rhombohedral CoNi2Pd2 (space group No. 160) was studied in vdW-DF (remark: doubtful: it includes the strain energy of another functional's geometry), where its formation enthalpy equals 0.14 eV atom⁻¹. Within GGA-PBE, monoclinic CoVAsO6 (space group No. 9) (remark: doubtful: it includes the strain energy of another functional's geometry) is found to have a formation enthalpy of -1.42 eV atom⁻¹. Within MACE-MPA-0 (machine-learned potential), rhombohedral Tl3SbO3 (space group No. 160) is found to have a formation enthalpy of -0.94 eV atom⁻¹. Within LDA, hexagonal GaN (space group No. 194) is found to have a formation enthalpy of -0.40 eV atom⁻¹. Measurements on GaN (P63mc) find a formation enthalpy of -160 kJ/mol (298 K, thermochemical tables). Within MACE-MPA-0 (machine-learned potential), hexagonal Ta3CrC2 (space group No. 194) is found to have a formation enthalpy of -0.35 eV atom⁻¹. Within r²SCAN+D3(BJ), rhombohedral TaSSe (space group No. 160) is found to have a formation enthalpy of -1.10 eV atom⁻¹. Within GGA-PBE, orthorhombic Sc2AlN3 (space group No. 71) is found to have a formation enthalpy of -1.56 eV atom⁻¹. Within PET-OMAD-S (machine-learned potential), monoclinic InGa4AlN6 (space group No. 8) is found to have a formation enthalpy of -0.62 eV atom⁻¹. trigonal ScYAlN3 (space group No. 156) was studied in r²SCAN (remark: doubtful: it includes the strain energy of another functional's geometry), where its formation enthalpy equals -1.68 eV atom⁻¹. Within LDA, monoclinic Sn3S2Se (space group No. 10) is found to have a formation enthalpy of -0.44 eV atom⁻¹. monoclinic Ag3In4Sb (space group No. 6) was studied in PBE+D3(BJ) (remark: doubtful: it includes the strain energy of another functional's geometry), where its formation enthalpy equals 0.04 eV atom⁻¹. Within GGA-PBE, Pb2Si3C4Ge (space group P3m1) (remark: doubtful: it includes the strain energy of another functional's geometry) is found to have a formation enthalpy of 0.35 eV atom⁻¹. monoclinic Nb2O5 (space group No. 12) was studied in SevenNet-l3i5 (machine-learned potential), where its formation enthalpy equals -2.46 eV atom⁻¹. In the lab, Nb2O5 (high-temperature form, P2/m) shows a formation enthalpy of -454 kcal/mol (298 K). Within MACE-MPA-0 (machine-learned potential), rhombohedral Li2TaNbS6 (space group No. 146) is found to have a formation enthalpy of -0.91 eV atom⁻¹. rhombohedral LiAuCl2 (space group No. 166) was studied in PBE+D3(BJ) (remark: doubtful: it includes the strain energy of another functional's geometry), where its formation enthalpy equals -0.86 eV atom⁻¹. Within GGA-PBEsol, monoclinic PbPdCo2O4 (space group No. 10) is found to have a formation enthalpy of -0.96 eV atom⁻¹. Within rev-vdW-DF2, Ge3SSe2 (space group Immm) is found to have a formation enthalpy of -0.33 eV atom⁻¹. Within MACE-MPA-0 (machine-learned potential), tetragonal Hf3TiS8 (space group No. 115) is found to have a formation enthalpy of -1.21 eV atom⁻¹. LiNbO3-type LiTaO3 was studied in GGA-PBE, where its formation enthalpy equals -2.73 eV atom⁻¹. Measurements on LiTaO3 (R3c) find a formation enthalpy of -1416 kJ/mol (rhombohedral, powder, 298 K, oxide melt solution calorimetry with thermochemical cycle). orthorhombic ZrTaSi4 (space group No. 51) was studied in SevenNet-0 (machine-learned potential), where its formation enthalpy equals -0.54 eV atom⁻¹. Zn4GeSiO8 (space group P3m1) was studied in r²SCAN, where its formation enthalpy equals -1.91 eV atom⁻¹. rhombohedral TaTi2N3 (space group No. 155) was studied in r²SCAN, where its formation enthalpy equals -1.50 eV atom⁻¹. trigonal Cd4Hg2SSe5 (space group No. 156) was studied in PBE+D3(BJ), where its formation enthalpy equals -0.42 eV atom⁻¹. Within r²SCAN+rVV10, LaAlO3 (space group P3m1) is found to have a formation enthalpy of -3.08 eV atom⁻¹. Measurements on La2Al2O6 (R-3c) find a formation enthalpy of -3588 kJ/mol (298 K).